First-principles data

Formula, Space group, Case, Functional, Remark, Result, expt.
monoclinic Ni3IrGe2Si2, No. 6, -, DFT-PBE, -, mean atomic volume 13.6 Å3/atom, -
monoclinic Mo2W2Ge3Si5, No. 6, +1% uniaxial strain along [010], DFT-PBEsol, -, unit-cell parameter a 4.585 Å; b 4.630 Å; cell parameter along the c axis 7.934 Å; density 9.049 g cm⁻³; average nearest-neighbor distance 2.600 Å; smallest first-neighbour distance of tungsten 2.593 Å, -
trigonal MoReSSe3, No. 156, -, DFT (LDA), doubtful: it includes the strain energy of another functional's geometry, ΔHf -0.51 eV/atom, -
monoclinic AsB3O6, No. 5, +2% uniaxial strain along [001], GLLB-SC, doubtful, directionally averaged hole effective mass (harmonic mean) 3.930 m_e, -
anatase TiO2, -, "+2.4% biaxial strain in the (001) plane, other dimensions held", GFN1-xTB (tight binding), -, energy relative to the unstrained structure 12.17 meV/atom; mean in-plane stress σ∥ (positive = tensile) 7.430 GPa, -
cubic LaB6, No. 221, -, DFT-PBE, without LO-TO splitting, highest Γ-point phonon frequency 1249 1/cm, "highest zone-centre phonon 1258 cm⁻¹ (A1g, highest Raman-active mode, Raman scattering)"
wurtzite GaAs, P63mc, +1.2% biaxial strain in the (0001) plane, DFT-r2SCAN, -, lowest zone-center optical phonon frequency (negative if imaginary) 60.94 1/cm, -
monoclinic MnHgLiF6, No. 15, -, DFT-r2SCAN, -, maximum spin magnetic moment on a single atom 3.740 μB, -
cubic TaZnNdSrO6, No. 216, -, MACE-MPA-0 (machine-learned potential), not the ground state, ΔHf -2.83 eV/atom, -
monoclinic GeTi2O6, No. 5, -, RPBE, -, directionally averaged hole effective mass (harmonic mean) 2.671 m_e, -
tetragonal MnNaSb, No. 129, -, DFT-PBEsol, -, net spin moment 0.00 μB per atom, -
trigonal VWS3Se, No. 156, "+3% uniaxial strain along [11-20], other dimensions held", PBE+D3(BJ), -, DOS within ~0.2 eV of EF 0.241 states/eV per atom; spin polarisation near the Fermi level -39.61 %; maximum spin magnetic moment on a single atom 0.679 μB; energy relative to the unstrained structure 9.492 meV/atom; stress along the uniaxial loading direction (positive for tension) 5.526 GPa, -
fluorite SiO2, -, -, DFT-PBEsol, without LO-TO splitting, highest Γ-point phonon frequency 611 1/cm, "SiO2 (rutile (stishovite), P42/mnm): highest zone-centre phonon 967 cm⁻¹ (Raman scattering)"
CrMoO6, P4/mmm, -, DFT-PBE, -, net spin moment 0.03 μB per atom, -
orthorhombic Mg3Ag2CuY3, No. 38, -, DFT-r2SCAN, -, DOS within ~0.2 eV of EF 0.887 states/eV per atom, -
rock-salt NbC, Fm-3m, "-4.5% biaxial strain in the (111) plane, other dimensions held", MACE-MPA-0 (machine-learned potential), without LO-TO splitting, highest Γ-point phonon frequency 553 1/cm, "unstrained NbC (Fm-3m): zone-centre TO phonon 17 THz (zone-centre optical mode, TO and LO not distinguished)"
TiGeO4, Cmmm, -, GW (G₀W₀@PBEsol), -, theoretical smallest valence-to-conduction band gap at the same k-point 2.809 eV, -
hexagonal AlZr2N, No. 194, +1.6% biaxial strain in the (0001) plane, PET-MAD-S 1.6 (machine-learned potential), -, energy relative to the unstrained structure 7.280 meV/atom; mean in-plane stress σ∥ (positive = tensile) 4.283 GPa, -
YScAlN3, I4mm, -, optB86b-vdW, -, directionally averaged hole effective mass (harmonic mean) 0.404 m_e, -
tetragonal NbLaO4, No. 115, -, AM05, -, mean atomic volume 12.4 Å3/atom, NbLaO4 (C2/c): volume 13.85 Å³/atom (diffraction)
trigonal Al2InP3, No. 156, +1.2% shear strain between [0001] and [1-100], GW (G₀W₀@LDA), -, theoretical band gap Eg 1.84 eV, -
anti-K2NiF4-type Ca4P2O, -, +2.25% shear strain between [001] and [110], PET-OMat-S (machine-learned potential), -, energy relative to the unstrained structure 1.465 meV/atom; σ_shear 0.938 GPa, -
cubic AgInO, No. 216, on the lattice of NaAgO, DFT-PBE, without LO-TO splitting, highest Γ-point phonon frequency 194 1/cm, -
trigonal VMnAsSb, No. 156, -, WC, -, net spin moment 0.87 μB per atom, -
hexagonal GaInS2, No. 187, -, SevenNet-0 (machine-learned potential), doubtful: it includes the strain energy of another functional's geometry, ΔHf -0.56 eV/atom, -
tetragonal Pd5B, No. 139, -, DFT-PBE, -, ΔHf -0.08 eV/atom, -
monoclinic Al5GaTi6, No. 12, -, DFT-PBEsol, -, unit-cell parameter a 7.902 Å; b 8.036 Å; cell parameter along the c axis 6.237 Å; density 4.347 g cm⁻³; average nearest-neighbor distance 2.787 Å; β angle of the conventional unit cell 108.4 °, -
Ni2AlAs, Pmn21, -, DFT-PBE, -, mean atomic volume 13.6 Å3/atom, -
cubic HfO2, No. 225, -, revPBE, -, theoretical band gap Eg 3.85 eV, HfO2 (phase not stated): band gap 5.8 eV (approximate)
hexagonal V2Cu3Sb4, No. 194, -2.25% uniaxial strain along [1-100], rSCAN, -, DOS within ~0.4 eV of EF 0.430 states/eV per atom, -
SnSi, F-43m, -4.5% biaxial strain in the (111) plane, DFT-PBEsol, -, mean atomic volume 25.2 Å3/atom, -
GeSb2Se2Te2, R-3m, at 4 GPa, DFT-PBEsol, -, DOS within ~0.2 eV of EF 0.436 states/eV per atom, -